| crystal | space group | case | method | remark | result | experiment |
|---|---|---|---|---|---|---|
| trigonal Cd₃Hg₃S₅Se | P3m1, no. 156 | (0001) plane strained biaxially by -3%, remaining dimensions unchanged | DFT (PBEsol) | - | theoretical band gap 0.00 eV | - |
| rhombohedral BiIn₂GaO₆ (bismuth indium gallium oxide) | R3, no. 146 | - | DFT (r2SCAN) | - | volume 12.6 Å³ per atom | - |
| monoclinic ordered Ga₀.₅Al₀.₅P₀.₂₅As₀.₇₅ | Cm, no. 8 | - | PET-OMat-S (machine-learned potential) | - | volume 22.9 Å³ per atom | - |
| cubic Ba₂ZnSeO₆ | Fm3̄m, no. 225 | - | DFT (PBE) | - | lowest optical phonon at the zone centre (negative if imaginary) 102.4 cm⁻¹ | - |
| hexagonal AgAu₄Pd intermetallic | P6̄m2, no. 187 | - | DFT (PBE) | - | volume 17.8 Å³ per atom | - |
| Ge₂CO₂ | - | atomically thin sheet, strained +3% along both in-plane axes | DFT (PBEsol) | - | electron affinity 5.93 eV | - |
| monoclinic ordered Sc₀.₂₅Al₀.₇₅N | Cm, no. 8 | - | DFT (PBEsol) | - | lattice constant a 11.54 Å; lattice constant b 3.209 Å; lattice constant c 5.605 Å; density 3.329 g/cm³; mean distance to the nearest neighbour 1.912 Å; β of the conventional cell 119.0 ° | - |
| monoclinic InGaO₃ (indium gallium oxide) | Cm, no. 8 | +1.5% strain applied along the [010] axis | PET-OMAD-S (machine-learned potential) | - | volume 12.1 Å³ per atom | unstrained InGaO3 (P63/mmc): volume 11.42 Å³/atom (diffraction) |
| ZrMoS₄ (zirconium molybdenum sulfide) | - | atomically thin sheet, strained +2% along both in-plane axes | RPBE | - | ionization potential 6.09 eV | - |
| trigonal NbMoS₂Se₂ | P3m1, no. 156 | - | GFN1-xTB (tight binding) | - | volume 17.9 Å³ per atom | - |
| monoclinic K₂MgHfO₄ (potassium magnesium hafnium oxide) | C2/m, no. 12 | +1% strain applied along the [001] axis | DFT (PBEsol) | - | theoretical smallest direct gap 3.833 eV | - |
| trigonal MnRuCo₂Si₂ (manganese ruthenium cobalt silicide) | P3̄m1, no. 164 | - | PET-OMat-S (machine-learned potential) | - | formation energy -0.48 eV per atom | - |
| GaAlP2 | Pmc21 | - | PBE+SOC | - | mean electron effective mass 0.32 electron masses | - |
| rhombohedral InGaZnO₄ (IGZO) | R3m, no. 160 | -2% strain applied along the [112̄0] axis | DFT (PBEsol) | - | energy relative to the unstrained cell 2.431 meV/atom; uniaxial stress, positive in tension -3.262 GPa | - |
| orthorhombic YScO₃ (yttrium scandate) | Imma, no. 74 | - | DFT (r2SCAN) | - | volume 12.6 Å³ per atom | - |
| SrCd2As2 | P-3m1 | +2.4% biaxial strain in the (0001) plane | HSE06@PBE | doubtful: the step to a band edge, which was taken from another method's bands, may not hold here | theoretical band gap 0.60 eV | - |
| orthorhombic Nb₂Mo₅ intermetallic | Fmmm, no. 69 | - | DFT (PBEsol) | - | volume 15.9 Å³ per atom | - |
| B2 tin monotelluride | - | - | AM05 | - | density of states within about 0.2 eV of the Fermi level 0.676 states/eV per atom; mean Fermi velocity 7.510 10⁵ m/s | - |
| trigonal Cd₆S₅Se | P3m1, no. 156 | (101̄0) plane strained biaxially by +1.6%, remaining dimensions unchanged | MACE-MPA-0 (machine-learned potential) | - | energy relative to the unstrained cell 4.561 meV/atom; mean in-plane stress, positive in tension 1.637 GPa | - |
| tetragonal CaSnO₂S | P4/mmm, no. 123 | - | DFT (r2SCAN) | doubtful: it includes the strain energy of another functional's geometry | formation energy -1.79 eV per atom | - |
| monoclinic YGa₂AlN₄ (yttrium gallium aluminum nitride) | Pm, no. 6 | - | DFT (LDA) | - | theoretical band gap 1.35 eV | - |
| tetragonal Sr₂TiRuS₆ (strontium titanium ruthenium sulfide) | I4/m, no. 87 | - | PW91 | - | density of states within about 0.2 eV of the Fermi level 0.292 states/eV per atom | - |
| HfSSe | - | sheet | DFT (r2SCAN) | doubtful | electron affinity 4.92 eV | - |
| orthorhombic ordered Sn₀.₅Ge₀.₅Se | Pmc2₁, no. 26 | biaxial ε_∥ = +1%, (001) plane | GW (G0W0 from PBE) | - | theoretical band gap 0.96 eV | - |
| rhombohedral Zr₂CO | R3̄m, no. 166 | at 7.5 GPa | DFT (LDA) | - | volume 11.7 Å³ per atom | - |
| trigonal ordered Ge₀.₂Si₀.₈C | P3m1, no. 156 | - | DFT (PBE) | - | volume 10.8 Å³ per atom | - |
| tetragonal Sr₂TiNbO₆ (strontium titanium niobium oxide) | P4/mmm, no. 123 | (001) plane strained biaxially by +1.5%, remaining dimensions unchanged | DFT (PBEsol) | - | density of states within about 0.2 eV of the Fermi level 0.205 states/eV per atom; energy relative to the unstrained cell 7.274 meV/atom; mean in-plane stress, positive in tension 6.343 GPa | - |
| monoclinic Cu₇In₃ intermetallic | C2, no. 5 | - | DFT (PBE) | - | mean distance from the Cu site to its 12 nearest neighbours 2.776 Å | - |
| YIn3N4 | C2/m | - | SevenNet-0+D3(BJ) (machine-learned potential) | - | volume 13.1 Å³ per atom | - |
| BaFe2Se4 | P6322 | - | DFT (PBE) | - | theoretical smallest direct gap 0.599 eV | - |
| MoSeTe | - | atomically thin sheet | DFT (PBE) | - | lattice constant a 3.438 Å; lattice constant b 5.938 Å; mean distance to the nearest neighbour 2.606 Å; height between the outermost atoms 3.665 Å; shortest distance from Mo to its first shell of neighbours 2.542 Å; longest distance from Mo to its first shell of neighbours 2.733 Å | - |
| rhombohedral NaNO₃ (sodium nitrate) | R32, no. 155 | - | PET-MAD-S 1.6 (machine-learned potential) | - | volume 12.5 Å³ per atom | NaNO3 (R-3c): volume 12.48 Å³/atom (293 K, diffraction) |